First-principles data

Measurements on BiB3O6 (C2) find a volume of 11.13 Å³/atom (diffraction).
Task: estimate the r2SCAN result for orthorhombic BiB3O6 [Pca21, No. 29].
Answer: volume 8.8 Å³ per atom

Task: estimate the r2SCAN result for orthorhombic LiBeB [Pnma, No. 62].
Answer: width of the hyperbolic range of photon energy 0.00 eV, chroma C* 5, lightness L* 78, redness a* -2, yellowness b* 5 and least plasma energy over polarisations 3.74 eV

Task: estimate the r2SCAN result for orthorhombic YF3 [Cmcm, No. 63].
Answer: magnetic moment 0.00 μB per atom

Task: estimate the HSE06 result for BaPbF4 [P4/mmm].
Answer: calculated band gap 5.31 eV

Task: estimate the r²SCAN+rVV10 result for Li3H2 [P-3m1].
Answer: magnetic moment 0.00 μB per atom

Measurements on MoO3 (Pnma) find a volume of 12.69 Å³/atom (diffraction).
Task: estimate the r²SCAN+D4 result for monoclinic MoO3 [P21/c, No. 14].
Answer: volume 12.9 Å³ per atom

Task: estimate the a learned potential, quasi-harmonic to first order, on a structure that the potential relaxed and DFT didn't result for monoclinic Li7Cr2O6F3 [C2/m, No. 12].
Answer: mean linear thermal expansion at 300 K by a learned potential 21.6 10⁻⁶/K, mean Grüneisen parameter at 300 K by a learned potential 1.66 and thermal pressure coefficient at 300 K by a learned potential 6.31 MPa/K

Task: estimate the r²SCAN+rVV10 result for monoclinic Cs2(NH2)F [Cm, No. 8].
Answer: volume 20.6 Å³ per atom

Q: What does PBE give for hexagonal TaWSe2S2 [P-6m2, No. 187]?
A: The density is 7.05 g/cm³, the energy above competing phases is 9 meV/atom, the cohesive energy is 5.46 eV/atom and the states at Fermi level is 0.46 per eV per atom.

Q: What does r2SCAN give for tetragonal NaBF4 [I41/a, No. 88] (remark: without LO-TO splitting)?
A: The highest zone-center phonon is 1101 cm⁻¹.

As measured, GeTe (R3m) has an optical gap of 0.5 eV.
Task: estimate the HSE06 result for rhombohedral GeTe [R-3m, No. 166].
Answer: calculated band gap 0.08 eV

In the lab, BiTe (P-3m1) shows a volume of 33.89 Å³/atom (diffraction).
Q: What does PBEsol give for tsumoite (BiTe)?
A: The volume is 33.6 Å³ per atom.